Computed values

[DFT (PBE)] Li₂ClF (No. 123): lattice parameter along the a axis = 3.374 Å, lattice constant c = 4.640 Å, density = 2.149 g/cm^3, mean nearest-neighbor separation = 2.320 Å
[DFT (PBE)] FeSm₂BaS₅ (No. 140): lattice parameter along the a axis = 7.807 Å, lattice constant c = 13.45 Å
[r2SCAN+D3(BJ)] Pt₄S₂Se₃Te₃ (No. 156): lattice parameter along the a axis = 3.805 Å, lattice constant c = 20.77 Å, density = 9.334 g/cm^3, mean nearest-neighbor separation = 2.549 Å
[DFT (PBEsol)] MnPtGa (P63/mmc), +1% uniaxial strain along [1-100]: lattice parameter along the a axis = 4.321 Å, lattice constant c = 5.325 Å, density = 12.43 g/cm^3, mean nearest-neighbor separation = 2.542 Å, minimum first-shell distance around Mn = 2.663 Å, longest Mn bond length in the first coordination shell = 2.852 Å; vs experiment: unstrained MnPtGa (P63/mmc): a = 4.331, c = 5.574 Å (300 K, neutron powder diffraction)
[DFT (PBEsol)] fluorite-type HgF₂, P = 10 GPa: lattice parameter along the a axis = 5.403 Å, density = 10.05 g/cm^3, mean nearest-neighbor separation = 2.340 Å, minimum first-shell distance around F = 2.340 Å, longest F bond length in the first coordination shell = 2.340 Å, volume strain ε_V = -7.640 %; vs experiment: HgF2 (Fm-3m) at ambient pressure: a = 5.537 Å
[DFT (PBE)] SnPb₄SeTe₄ (No. 44), uniaxial [001] strain of +1.2%: lattice parameter along the a axis = 4.548 Å, lattice parameter b = 6.473 Å, lattice constant c = 23.22 Å, density = 7.467 g/cm^3, mean nearest-neighbor separation = 3.141 Å, minimum first-shell distance around Sn = 3.134 Å
[DFT (PBE)] AlBiSc₂O₆ (No. 146): lattice parameter along the a axis = 5.394 Å, lattice constant c = 14.57 Å, density = 5.724 g/cm^3, mean nearest-neighbor separation = 2.021 Å, minimum first-shell distance around Sc = 2.064 Å, longest Sc bond length in the first coordination shell = 2.255 Å
[DFT (PBE)] Pb2FeTaO6 (Pmm2), +2% biaxial strain in the (010) plane (remark: not the ground state): lattice parameter along the a axis = 4.061 Å, lattice parameter b = 8.129 Å, lattice constant c = 4.148 Å, density = 9.062 g/cm^3, mean nearest-neighbor separation = 2.042 Å, minimum first-shell distance around Pb = 2.434 Å
[DFT (PBEsol)] WVS₂Se₂, 2D sheet, uniaxially strained in-plane by +2%, normal to a shortest lattice vector: lattice parameter along the a axis = 3.199 Å, lattice parameter b = 5.694 Å, mean nearest-neighbor separation = 2.398 Å, height difference Δz between the highest and lowest atoms = 3.121 Å, minimum first-shell distance around W = 2.385 Å, longest W bond length in the first coordination shell = 2.527 Å
[PBE+U] Fe₂ScSrO₅ (No. 51): lattice parameter along the a axis = 7.779 Å, lattice parameter b = 3.776 Å, lattice constant c = 7.821 Å
[PBE+U] Co₁₂GdB₆ (No. 166): lattice parameter along the a axis = 9.392 Å, lattice constant c = 7.409 Å; vs experiment: a = 9.444, c = 7.437 Å (SrNi12B6 type, 200 K)
[DFT (PBEsol)] Bi₂Fe₂Rb (No. 139), FM state: lattice parameter along the a axis = 3.556 Å, lattice constant c = 19.27 Å, density = 8.384 g/cm^3, mean nearest-neighbor separation = 2.799 Å
[DFT (PBEsol)] HfN (No. 194), +1% biaxial strain parallel to (0001): lattice parameter along the a axis = 3.162 Å, lattice constant c = 5.376 Å, density = 13.73 g/cm^3, mean nearest-neighbor separation = 2.267 Å, minimum first-shell distance around Hf = 2.267 Å, longest Hf bond length in the first coordination shell = 2.267 Å; vs experiment: unstrained HfN (fcc, Fm-3m): density 13.94 g/cm³
[DFT (PBE)] FeMnGe₂ (No. 4), uniaxial [100] strain of -1.6%: lattice parameter along the a axis = 4.634 Å, lattice parameter b = 4.734 Å, lattice constant c = 4.733 Å, density = 8.190 g/cm^3, mean nearest-neighbor separation = 2.385 Å, minimum first-shell distance around Mn = 2.407 Å
[DFT (PBEsol)] Bi₂Mg₂Sr (No. 164): lattice parameter along the a axis = 4.791 Å, lattice constant c = 7.886 Å, density = 5.871 g/cm^3, mean nearest-neighbor separation = 3.025 Å
[DFT (PBEsol)] Al₃InAs₄ (No. 38): lattice parameter along the a axis = 4.090 Å, lattice parameter b = 8.177 Å, lattice constant c = 11.55 Å, density = 4.261 g/cm^3, mean nearest-neighbor separation = 2.477 Å, minimum first-shell distance around Al = 2.440 Å
[DFT (PBE)] Mn₂SeTe (No. 187), -1.6% biaxial strain parallel to (0001): lattice parameter along the a axis = 3.858 Å, lattice constant c = 6.417 Å, density = 6.353 g/cm^3, mean nearest-neighbor separation = 2.712 Å, minimum first-shell distance around Mn = 2.677 Å, longest Mn bond length in the first coordination shell = 2.971 Å
[DFT (PBEsol)] AlGaN₂ (No. 166), P = 12 GPa: lattice parameter along the a axis = 2.883 Å, lattice constant c = 14.12 Å, density = 6.113 g/cm^3, mean nearest-neighbor separation = 2.025 Å, minimum pair distance r_min around Ga sites = 2.067 Å
[DFT (PBE)] double perovskite WNiSr₂O₆ (No. 87) (remark: not the ground state): lattice parameter along the a axis = 5.589 Å, lattice constant c = 8.013 Å, density = 6.817 g/cm^3, mean nearest-neighbor separation = 2.082 Å; vs experiment: a = 5.564, c = 7.902 Å (292 K, powder XRD); WNiSr2O6 (tetragonal double perovskite, I4/m): density 6.97 g/cm³ (powder, nanostructure, 292 K, X-ray density, nanocrystalline, 49 nm crystallites, XRD Rietveld refinement)
[DFT (PBE)] Nb2WMo (Cmm2), -0.8% uniaxial strain along [100]: lattice parameter along the a axis = 3.201 Å, lattice parameter b = 4.598 Å, lattice constant c = 9.165 Å, density = 11.46 g/cm^3, mean nearest-neighbor separation = 2.746 Å, minimum first-shell distance around Mo = 2.701 Å
[rev-vdW-DF2] GeBi2Sb2Te7 (P3m1), +1% biaxial strain in the (0001) plane: lattice parameter along the a axis = 4.390 Å, lattice constant c = 23.57 Å, density = 6.870 g/cm^3, mean nearest-neighbor separation = 3.066 Å, minimum first-shell distance around Sb = 3.043 Å, longest Sb bond length in the first coordination shell = 3.207 Å
[DFT (PBE)] In₅PAs₂Sb₂ (No. 160), -1.5% biaxial strain parallel to (0001): lattice parameter along the a axis = 4.403 Å, lattice constant c = 55.35 Å, density = 5.352 g/cm^3, mean nearest-neighbor separation = 2.677 Å, minimum first-shell distance around As = 2.666 Å, longest As bond length in the first coordination shell = 2.691 Å
[PBE+U] Rb3YV2O8 (P-3m1): lattice parameter along the a axis = 6.083 Å, lattice constant c = 8.018 Å
[DFT (PBEsol)] PbZrO3 (P4mm), -2% biaxial strain in the (001) plane: lattice parameter along the a axis = 4.035 Å, lattice constant c = 4.370 Å, density = 8.086 g/cm^3, mean nearest-neighbor separation = 2.115 Å, minimum first-shell distance around Zr = 1.965 Å, longest Zr bond length in the first coordination shell = 2.404 Å; vs experiment: unstrained PbZrO3 (Pbam): density 8.3 g/cm³
[r2SCAN meta-GGA] Ta₂TiHfSi₈ (No. 6), -2.4% biaxial strain parallel to (001): lattice parameter along the a axis = 6.965 Å, lattice parameter b = 3.499 Å, lattice constant c = 7.405 Å, density = 7.696 g/cm^3, mean nearest-neighbor separation = 2.472 Å, minimum first-shell distance around Ti = 2.527 Å
[DFT (PBE)] Si2GeSn (P-4m2): lattice parameter along the a axis = 4.125 Å, lattice constant c = 5.852 Å, density = 4.127 g/cm^3, mean nearest-neighbor separation = 2.500 Å, minimum first-shell distance around Si = 2.470 Å, longest Si bond length in the first coordination shell = 2.590 Å
[rVV10] Sn₄Ge₄Se₇Te (No. 6), uniaxial [100] strain of +3%: lattice parameter along the a axis = 9.297 Å, lattice parameter b = 4.105 Å, lattice constant c = 11.74 Å, density = 5.362 g/cm^3, mean nearest-neighbor separation = 2.716 Å, minimum first-shell distance around Te = 2.823 Å
[DFT (PBE)] ScPb2SbO6 (Imm2): lattice parameter along the a axis = 5.778 Å, lattice parameter b = 8.187 Å, lattice constant c = 5.889 Å, density = 8.072 g/cm^3, mean nearest-neighbor separation = 2.097 Å
[DFT (PBE)] TiOS (No. 65): lattice parameter along the a axis = 6.634 Å, lattice parameter b = 8.604 Å, lattice constant c = 3.046 Å, density = 3.665 g/cm^3, mean nearest-neighbor separation = 2.117 Å
[PBE+U] Al₃Pd₂Eu (No. 191): lattice parameter along the a axis = 9.566 Å, lattice constant c = 4.283 Å; vs experiment: a = 9.46, c = 4.275 Å (diffraction)
[DFT (PBEsol)] ScGaIn2O6 (R3): lattice parameter along the a axis = 5.335 Å, lattice constant c = 14.23 Å, density = 6.254 g/cm^3, mean nearest-neighbor separation = 2.032 Å, minimum first-shell distance around Ga = 1.966 Å, longest Ga bond length in the first coordination shell = 2.089 Å
[DFT (PBEsol)] alpha-Ti (P63/mmc), +2.4% biaxial strain in the (0001) plane: lattice parameter along the a axis = 2.966 Å, lattice constant c = 4.493 Å, density = 4.644 g/cm^3, mean nearest-neighbor separation = 2.825 Å, minimum first-shell distance around Ti = 2.825 Å, longest Ti bond length in the first coordination shell = 2.966 Å; vs experiment: unstrained Ti (P63/mmc): density 4.5 g/cm³ (298 K); unstrained Ti (hcp, P63/mmc): a = 2.95, c = 4.67 Å